## Al2PAs (R3m), (0001) in-plane biaxial strain of +0.75%
LDA results
atomic volume: 21.6 Å³/atom

## KAgC2N2 (C2/m)
PET-OMAD-S (machine-learned potential) results
atomic volume: 23.5 Å³/atom
measured: KAgC2N2 (P-31c): volume = 23.02 Å³/atom (diffraction)